DFT results

- chalcopyrite ZnSnP2 [I-42d, #122], +1.6% uniaxial strain along [001]: r2SCAN minimum optical phonon frequency ω_min at the Γ point (imaginary modes negative) 86.57 1/cm
- rhombohedral Au1 Cl6 In1 Li2 [R3, #146]: rSCAN computed band gap 2.45 eV
- tetragonal Al3 Cu2 Nb1 [P4/mmm, #123]: PBEsol electronic density of states near the Fermi level (within about 0.2 eV) 0.390 states/eV per atom, polycrystalline shear modulus in the Voigt-Reuss-Hill approximation 58.21 GPa, E_Hill 153.4 GPa, elastic stiffness c11 210.3 GPa, elastic stiffness c12 99.69 GPa, elastic stiffness c13 119.8 GPa
- tetragonal B1 Fe2 In2 La1 [P4/mmm, #123]: HSE06 computed band gap 0.00 eV
- chalcopyrite CuAlSe2 [I-42d, #122], +2% biaxial strain in the (100) plane: ωB97X computed band gap 6.70 eV [expt.: unstrained CuAlSe2 (chalcopyrite, I-42d): band gap = 2.7 eV (direct)]
- trigonal Cd2 La1 S3 [P-3m1, #164]: r2SCAN (remark: without LO-TO splitting) ω_max(Γ) 261 1/cm
- AlB2-type NbB2 [P6/mmm], +2.4% shear strain between [11-20] and [0001]: HSE06 minimum optical phonon frequency ω_min at the Γ point (imaginary modes negative) 421.7 1/cm
- tetragonal Bi1 Cu2 La1 O2 S2 [P4mm, #99]: LDA ΔHf -1.60 eV atom⁻¹
- orthorhombic Ga1 Ge1 La1 Y1 [Amm2, #38]: LDA ΔHf -0.80 eV atom⁻¹
- trigonal Mo5 W4 [P-3m1, #164]: HSE06 computed band gap 0.00 eV
- orthorhombic O2 Sn1 [Pbca, #61], +1% biaxial strain in the (001) plane: CAM-B3LYP (remark: doubtful: this method may have relaxed the cell to another structure than the given one) computed band gap 5.38 eV [expt.: unstrained O2 Sn1 (P42/mnm): band gap = 3.6 eV (300 K, optical)]
- LaAuSe2 [Pnnm], on the lattice of LaAuS2: HSE06 computed band gap 1.92 eV
- orthorhombic Al2 O4 Sr1 [Pnma, #62], at 10 GPa: r2SCAN a-axis length 9.066 Å, cell length b 2.867 Å, c lattice constant 10.42 Å, calculated density 5.041 g cm⁻³, mean nearest-neighbour distance 1.973 Å, shortest Sr–neighbor distance in the first coordination shell 2.389 Å
- orthorhombic As1 Ga4 P1 Sb2 [Pmm2, #25], +0.75% uniaxial strain along [010]: HSE06 computed min. direct gap 0.663 eV, total energy per atom referenced to zero strain 0.468 meV atom⁻¹, tension-positive uniaxial stress 0.797 GPa
- MgAgCl3 [P-31m], +1.2% biaxial strain in the (11-20) plane: r2SCAN+D4+SOC computed band gap 3.59 eV
- monoclinic Br3 Cl5 Sr4 [Pm, #6]: r2SCAN minimum optical phonon frequency ω_min at the Γ point (imaginary modes negative) 30.91 1/cm, direction-averaged optical dielectric constant 2.759, directionally averaged long-wavelength refractive index 1.661
- monoclinic Al2 K1 Rb1 Te4 [P2/m, #10]: r2SCAN (remark: without LO-TO splitting) ω_max(Γ) 366 1/cm
- cubic Cu1 Ni1 [Pm-3m, #221], on the lattice of PdCu: r2SCAN mean nearest-neighbour distance 2.580 Å, ⟨d⟩ from the Ni site to its 8 NNs 2.580 Å
- ScNi4Au [F-43m]: rev-vdW-DF2 computed band gap 0.00 eV
- hexagonal Co2 Ir1 [P-6m2, #187]: PET-OMat-S (machine-learned potential) (remark: not the ground state) bulk modulus 196 GPa
- SrCaNI [P63mc]: DD-PBE0 computed band gap 3.43 eV
- trigonal Hg2 Mg1 Te6 Zn3 [P3m1, #156], -3.6% uniaxial strain along [0001]: HSE06 (remark: without LO-TO splitting) ω_max(Γ) 281 1/cm
- monoclinic As1 Ga3 In1 Sb3 [Pm, #6]: PBEsol ΔHf -0.13 eV atom⁻¹
- orthorhombic F1 H1 Hg1 O1 [Pnma, #62]: TPSS computed band gap 0.67 eV
- Fe2Ga2Ge [P-3m1]: HSE06 (remark: not the ground state) net magnetization 1.04 μB/atom
- SrCu4In [F-43m]: rev-vdW-DF2 electronic density of states near the Fermi level (within about 0.2 eV) 0.444 states/eV per atom
- NbZn2Ga [P4/mmm]: SevenNet-l3i5 (machine-learned potential) elastic stiffness c44 50.83 GPa, Poisson's ratio from the Hill-averaged bulk and shear moduli 0.351, polycrystalline longitudinal elastic wave velocity vl 4.768 km s⁻¹, polycrystalline transverse sound velocity 2.284 km s⁻¹, Debye temperature (elastic) 306.8 K
- ferroelectric LiNbO3, +2.4% uniaxial strain along [0001], other dimensions held: HSE06 computed band gap 5.02 eV [expt.: unstrained LiNbO3 (R3c): optical gap = 3.91 eV (UV absorption edge at an absorption coefficient of 20 cm-1)]
- cubic Ti3 Zn1 [Pm-3n, #223]: HSE06 (remark: without LO-TO splitting) ω_max(Γ) 356 1/cm
- tetragonal Lu1 Te1 [P4/nmm, #129]: PBEsol electronic density of states near the Fermi level (within about 0.2 eV) 0.508 states/eV per atom, mean carrier speed at the Fermi energy 5.317 10⁵ m/s, direction-averaged Drude plasma frequency 4.049 eV, intraband plasma energy for polarisation parallel to the basal plane 4.544 eV, Drude plasma energy ħω_p along the c axis 2.807 eV, mean ρ0 × λ over crystal directions 17.77 10⁻¹⁶ Ω m²
- hexagonal Cu2 In2 Y1 Zr1 [P-6m2, #187]: PBEsol V/N 19.8 Å³/atom
- BaAs2B2O7 [R32], on the lattice of BaSb2B2O7: PBEsol (remark: without LO-TO splitting) ω_max(Γ) 1179 1/cm